Computed values

According to SevenNet-l3i5 (machine-learned potential), ordered Cd0.4Zn0.6O in R3m has an average volume per atom of 14.1 Å^3/atom. At the PET-OMat-S (machine-learned potential) level, ordered Ta0.5Nb0.5P in Cm ((010) biaxial strain, ε = -0.8%) shows an average volume per atom of 15.9 Å^3/atom. According to PBE+D3(BJ), ordered In0.25Ga0.75Te in P3m1 ((0001) biaxial strain, ε = +1%) has an average volume per atom of 31.6 Å^3/atom. At the PET-OMAD-S (machine-learned potential) level, ordered Si0.125Ge0.875 in Cm ((010) biaxial strain, ε = -2%) shows an average volume per atom of 21.8 Å^3/atom. At the PET-OMat-S (machine-learned potential) level, TiTa2Co9 in P4/mmm (pressurized to 5 GPa) shows an average volume per atom of 11.6 Å^3/atom. According to PBE+D3(BJ), LuLaTe6 in Amm2 (under uniaxial strain of -1.2% in the [100] direction) has an average volume per atom of 29.6 Å^3/atom. At the SevenNet-l3i5 (machine-learned potential) level, ScCu2InO4 in C2/m (-4.5% biaxial strain in the (010) plane) shows an average volume per atom of 13.1 Å^3/atom. At the GGA-PBEsol level, Ca3FeN3 in P6_3/m ((0001) biaxial strain, ε = +0.5%) shows an average volume per atom of 15.5 Å^3/atom. According to r²SCAN+D4, LaGaO3 in Imma ((010) biaxial strain, ε = -0.75%) has an average volume per atom of 11.6 Å^3/atom. As measured, unstrained LaGaO3 (Pnma) has a volume of 11.78 Å³/atom (diffraction). At the GGA-PBE level, ordered AlAs0.75P0.25 in P-43m shows an average volume per atom of 22.8 Å^3/atom. According to GGA-PBE, ordered Mg0.5Zn0.5 in Fd-3m has an average volume per atom of 18.0 Å^3/atom. At the PET-OMat-S (machine-learned potential) level, Cr4AlS8 in F-43m shows an average volume per atom of 16.2 Å^3/atom.